compound	symmetry	case	method	remark	result	experiment
tetragonal TiCdO3	I4/mcm	-	HSE06 hybrid DFT	-	calculated E_g^dir 3.276 eV	TiCdO3 (Pnma): band gap = 2.8 eV (powder, diffuse reflectance)
stibnite Sb2S3	Pnma	+0.75% shear strain between [001] and [010]	r2SCAN+rVV10	-	calculated E_g^dir 1.590 eV	unstrained Sb2S3 (Pnma): smallest direct gap = 1.72 eV (single crystal, optical absorption)
cubic CdAgF3	Pm-3m	-	HSE06 hybrid DFT	-	calculated E_g^dir 4.546 eV	-
monoclinic C6Cl2P2S4	P2_1/c	-	r2SCAN+D3(BJ)-ATM	-	calculated E_g^dir 0.736 eV	-
rhombohedral InMg2SbO6	R3	-	RS-DDH	-	calculated E_g^dir 4.840 eV	-
PbHg2S3	Cc	on the lattice of CdHg2S3	r2SCAN0	-	calculated E_g^dir 3.136 eV; optical transition energy (median) 5.905 eV	-
K2PbSnGeTe4	Cm	-	HSE06 hybrid DFT	-	calculated E_g^dir 1.436 eV; optical transition energy (median) 3.613 eV	-
trigonal IrC6N6H3	P-31m	-	DD-RSH-CAM	-	calculated E_g^dir 9.300 eV	-
wurtzite-derived Zn2PN3	-	-	DD-r2SCANH	-	calculated E_g^dir 5.487 eV	-
monoclinic ordered Sn0.5Ge0.5Se0.25Te0.75	Pm	-0.8% axial strain in the [010] direction	rev-vdW-DF2	doubtful: the gap is so narrow that the bands may be crossed or inverted	calculated E_g^dir 0.386 eV	-
LiGeNO	Pmmn	on the lattice of LiSnNO	WC	-	calculated E_g^dir 0.765 eV	-
monoclinic BeCd3S2Te2	Pm	(001)-plane biaxial strain: +1.5%	HSE06 hybrid DFT	-	calculated E_g^dir 1.289 eV; orientationally averaged effective hole mass (harmonic average) 0.313 mₑ; E_strained − E_unstrained 3.152 meV/atom; average in-plane normal stress (+ tensile, − compressive) 1.369 GPa	-
willemite-type Zn2GeO4	-	-2% axial strain in the [0001] direction	HSE06 hybrid DFT	-	calculated E_g^dir 4.053 eV; E_strained − E_unstrained 3.012 meV/atom; longitudinal stress in uniaxial tension (+) or compression (−) -3.598 GPa	unstrained Zn2GeO4 (willemite, R-3): band gap = 4.6 eV
LiAg2TaSe4	I-4	-3% uniaxial strain along [100]	SCAN0	-	calculated E_g^dir 3.383 eV	-
orthorhombic ordered SnNBr0.5I0.5	Pmm2	-	DFT (PBEsol)	-	calculated E_g^dir 0.785 eV	-
orthorhombic CBr2Se4	Pna2_1	-	rVV10	-	calculated E_g^dir 1.125 eV	-